Computed values

When NaH (Fm-3m) is calculated with DFT (r2SCAN), the volume is 13.8 Å³ per atom. In the lab, NaH (Fm-3m) shows a volume of 14.53 Å³/atom (diffraction).
When the Cd_{Bi} defect in sodium bismuth tetrafluoride (R3̄m) (1 in 4) is calculated with PET-OMat-S+D3(BJ) (machine-learned potential), the substitution energy is 2.50 eV.
When the (11-20) surface of CuPt-ordered AlGaAs2 (R3m) (6.1 Å film) is calculated with DFT (PBE), the ionization potential is 5.20 eV.
When wurtzite magnesium telluride (101̄0) (11.9 Å film) is calculated with HSE06@PBE, the calculated band gap is 3.29 eV. Experiment gives bulk MgTe (β, wurtzite, P63mc) a band gap of 3.49 eV (direct).
When the (010) surface of Y2ScGaN4 (Cm) (8.1 Å film) is calculated with DFT (PBEsol), the surface energy is 2.20 J/m².
When a two-dimensional (2D) nanosheet of ordered Sb₂S₁.₅Te₁.₅ (C2/m) (2 layers) is calculated with HSE06@PBE, the electron affinity is 4.44 eV.
We ran DFT (PBEsol) on Ga₃Al₃P₄Sb₂ (Pmm2) and found that its bulk modulus is 72 GPa.
When Na₂Ge₂Se₅ (Cmcm) is calculated with DFT (PBEsol), the formation energy is -0.57 eV per atom.
When a two-dimensional (2D) nanosheet of Ga₃Te₂Se (Cm) (1 layer) is calculated with PBEsol+D3(BJ), the electron affinity is 3.65 eV.
We ran DFT (PBEsol) on ordered Hf₀.₅Zr₀.₅N (112̄0) (P6̄m2) (6.3 Å film) and found that its work function is 3.77 eV.
We ran PBEsol+D3(BJ) on Ga₂AlSb₃ (gallium aluminum antimonide) (Imm2) (remark: doubtful: it includes the strain energy of another functional's geometry) and found that its formation energy is -0.06 eV per atom.
We ran PET-OMat-S (machine-learned potential) on Ti2Co4AgAl (Cmmm) (remark: without LO-TO splitting) and found that its highest zone-center phonon frequency is 347 cm⁻¹.
We ran PW91 on the (110) surface of Heusler FeCo2In (Fm-3m) (4.2 Å film) and found that its work function is 4.38 eV.
We ran DFT (r2SCAN) on a sheet of BAs (P-6m2) (2 layers) and found that its calculated band gap is 0.83 eV. In the lab, bulk BAs (cubic, F-43m) shows a band gap of 1.81 eV.
We ran r2SCAN+rVV10+SOC on the (0 1 0) surface plane of TiNbB₂ (titanium niobium boride) (Amm2) (6.5 Å film) and found that its density of states within about 0.2 eV of the Fermi level is 0.665 states/eV per atom.
When InAlAsSb (112̄0) (R3m) (6.5 Å film) is calculated with DFT (PBE) (remark: doubtful: it includes the strain energy of another functional's geometry), the surface energy is 0.51 J/m².
When MgZn₃S₂Te₂ (P3m1) is calculated with DFT (PBE), the lattice constant a is 4.171 Å, the lattice constant c is 13.53 Å, the density is 4.396 g/cm³, the mean distance to the nearest neighbour is 2.497 Å and the shortest distance between two atoms is 2.355 Å.
When the (101̄0) surface plane of MnNiTe₂ (manganese nickel telluride) (P3̄m1) (13.9 Å film) is calculated with DFT (PBE), the work function is 4.62 eV.
When the (0 0 1) surface plane of YbSi (ytterbium silicide) (Cmcm) (7.7 Å film) is calculated with DFT (PBEsol), the surface energy is 1.07 J/m².
When a sheet of TiMoTe4 (Pmn21) (1 layer) is calculated with r2SCAN+D3(BJ) (remark: doubtful), the work function is 5.13 eV.
When intermetallic TiCuAl₃ (P3m1) is calculated with DFT (PBEsol), the density of states within about 0.2 eV of the Fermi level is 0.606 states/eV per atom, the shear modulus (Hill average) is 49.40 GPa, the Young's modulus (Hill average) is 127.4 GPa, the elastic constant C11 is 163.4 GPa, the elastic constant C12 is 77.99 GPa and the elastic constant C13 is 56.85 GPa.
When a two-dimensional (2D) nanosheet of 3R-molybdenum(IV) selenide (4 layers) is calculated with HSE06@PBE (remark: doubtful), the electron affinity is 3.63 eV.
We ran SevenNet-l3i5 (machine-learned potential) on SrCaSnPbO₆ (I4̄) and found that its formation energy is -1.92 eV per atom.
When 10H-plumbous iodide is calculated with MACE-MPA-0+D3(BJ) (machine-learned potential), the formation energy is -0.96 eV per atom. When PbI2 (P-3m1) is measured, the formation enthalpy is -175.5 kJ/mol (standard enthalpy quoted from a thermochemical table).